B3 aluminum antimonide, +3% biaxial strain in the (111) plane; DFT-PBEsol (remark: doubtful); static k value: 14; vs measured: unstrained AlSb (zincblende, F-43m): static permittivity 11
hexagonal cadmium telluride; DFT-PBE (remark: without LO-TO splitting); highest phonon wavenumber at q = 0 (without LO–TO splitting): 135 cm^-1; vs measured: CdTe (F-43m): highest zone-centre phonon 141 cm⁻¹ (Raman scattering)
half-Heusler FeTaSb (F-43m); DFT-PBE (remark: without LO-TO splitting); highest phonon wavenumber at q = 0 (without LO–TO splitting): 265 cm^-1
tetragonal In3Ag (I4/mmm), -2% biaxial strain in the (001) plane; DFT-PBEsol; DOS near E_F (about ±0.2 eV): 0.416 states/eV per atom; average v_F: 12.49 10⁵ m/s; strain energy E_s: 6.184 meV/atom; mean biaxial stress (tension positive): -1.704 GPa
tetragonal Ni2Ta (I4/mmm); EAM (force field) (remark: doubtful: it relaxed to a cell whose proportions differ from the given one's by over 8%); cell volume per atom: 13 A^3/atom; vs measured: volume 13.11 Å³/atom (diffraction)
orthorhombic TaSbO5 (Pmmm); DFT-PBEsol; conduction-band effective mass: 0.41 m₀
tetragonal TiZrBa2O6 (P4mm), started as P4mm; DFT-PBE (remark: without LO-TO splitting); highest phonon wavenumber at q = 0 (without LO–TO splitting): 725 cm^-1
WMoS2Se2 (Pm), -4.5% biaxial strain in the (001) plane, other dimensions held; PBE+D3(BJ); computed minimum direct band gap: 1.141 eV; vs measured: WMoS2Se2 (alloy, P63/mmc): optical gap 1.74 eV (nanostructure, UV-Vis absorbance)
monoclinic Sn4Co5Ho18 (Pm); DFT-PBE; cell parameter a: 8.611 Å; length of lattice vector b: 3.622 Å; c: 22.42 Å; lattice angle β of the conventional cell: 100.9 °
zinc-blende SiGe; HSE06@PBE; computed energy gap: 1.1 eV; vs measured: Si0.5Ge0.5 (alloy, amorphous): optical gap 1.45 eV (film, hydrogenated a-Si,Ge:H, about 50 at.% Ge, glow discharge, Tauc plot)
tetragonal Al4CoPt (P4/mmm); MACE-MPA-0 (machine-learned potential); bulk modulus B_0: 139 GPa
tetragonal SnSi2C3 (I-4m2), -1.2% biaxial strain in the (001) plane; DFT (LDA); conduction-band effective mass: 0.28 m₀
wurtzite aluminum nitride, +3% uniaxial strain along [11-20]; MEAM (force field); cell volume per atom: 10 A^3/atom; vs measured: unstrained AlN (P63mc): volume 10.43 Å³/atom (diffraction)
PbSO4 (Pmn21), on the lattice of CdSO4; DFT-PBE; computed minimum direct band gap: 3.877 eV
cubic Ni7Fe (Fm-3m); DFT-PBE; cell volume per atom: 11 A^3/atom
TiV3O8 (Cm), -2.4% biaxial strain in the (001) plane; rSCAN; total magnetic moment per atom: 0.2 μB/atom
tetragonal CaLiSb (P4/nmm), +3% biaxial strain in the (001) plane; WC; minimum optical phonon frequency ω_min at the Γ point (imaginary modes negative): 80.73 cm^-1
orthorhombic SnCu6Sb (Pmm2), +3% uniaxial strain along [001]; PBE+D3; DOS near E_F (about ±0.2 eV): 0.216 states/eV per atom; uniaxial stress (tension positive): 2.510 GPa
TiBr2 (titanium dibromide), 2D sheet, +1.2% uniaxial strain along a shortest lattice vector; r2SCAN+rVV10; E_vac − E_CBM: 4.3 eV
monoclinic NiPt2TiSi4 (Pm); PET-OMat-S (machine-learned potential); bulk modulus B_0: 151 GPa
orthorhombic Pb2ZrTiO6 (PZT 50/50) (Pmm2); DFT-r2SCAN (remark: doubtful); hole effective mass m_h* harmonically averaged over directions: 0.581 m₀
Ga3AlSb4 (Amm2), +1% uniaxial strain along [010]; DFT-PBE; cell volume per atom: 30 A^3/atom
InBiTe3, 2D sheet; SCAN (remark: doubtful); valence band maximum below the vacuum level: 5.3 eV
Fe4CoNi (Pm), +4.5% shear strain between [100] and [010]; DFT-PBE; DOS near E_F (about ±0.2 eV): 0.893 states/eV per atom; spin polarization near the Fermi level: -40.37 %; largest single-site spin moment (m_max): 2.545 μB
orthorhombic SnGeTe2 (Pmn21); rev-vdW-DF2; N(E_F): 0.028 states/eV per atom
Sr2Br3I (P-6m2), +1.5% biaxial strain in the (10-10) plane; DFT (LDA); hole effective mass m_h* harmonically averaged over directions: 2.460 m₀; strain energy E_s: 2.807 meV/atom; mean biaxial stress (tension positive): 0.679 GPa
HfW3C2 (P63/mmc), +2% biaxial strain in the (0001) plane; DFT-PBEsol; cell parameter a: 3.099 Å; c: 19.40 Å; mass density: 15.52 g/cm³; average nearest-neighbour interatomic distance: 2.282 Å; smallest first-neighbour distance of hafnium: 3.024 Å; largest Hf–ligand distance in the first coordination shell: 3.099 Å
SnAsSe3, 2D sheet, +4.8% uniaxial strain in its plane, at right angles to a shortest lattice vector, other dimensions held; DFT (LDA); valence band maximum below the vacuum level: 5.5 eV
Pb2HfZrO6 (P4/mmm); DFT-r2SCAN (remark: doubtful); conduction-band effective mass: 0.29 m₀
rhombohedral CaSrO2 (R-3m); SevenNet-l3i5 (machine-learned potential); formation energy: -2.8 eV atom⁻¹
jacutingaite-type HgPd2Se3; PET-OMat-S (machine-learned potential); bulk modulus B_0: 44 GPa
rhombohedral TaZrC2 (R-3m); DFT-PBE; DOS near E_F (about ±0.4 eV): 0.283 states/eV per atom